First-principles data

* HfTe$_4$V$_2$ (Cm): DFT-LDA total magnetic moment per atom 0.00 μB per atom
* CoCuMnV (Pmmm): DFT-LDA (remark: doubtful) total magnetic moment per atom 0.42 μB per atom
* Fe3Sn2 (R-3m), at 4.5 GPa: GGA-PBEsol total magnetic moment per atom 1.17 μB per atom [experiment: Fe3Sn2 (R-3m) at ambient pressure: net moment = 1.18 μB/atom (roughly, at 5 K)]
* EuO$_6$SrTi$_2$ (I$\bar{4}$2m): PBEsol+SOC total magnetic moment per atom 0.67 μB per atom
* ZnCrSi4O10 (P4/ncc): r2SCAN meta-GGA total magnetic moment per atom 0.25 μB per atom
* Cr2PdTe6 (P-31m), at 8 GPa: HSE06 hybrid DFT total magnetic moment per atom 0.58 μB per atom
* β-oxygen (O), +2% (0001) biaxial strain, out-of-plane dimension fixed: HSE06+D3 total magnetic moment per atom 1.00 μB per atom
* mawsonite (Cu$_6$Fe$_2$S$_8$Sn): BEEF-vdW (remark: not the ground state) total magnetic moment per atom 0.38 μB per atom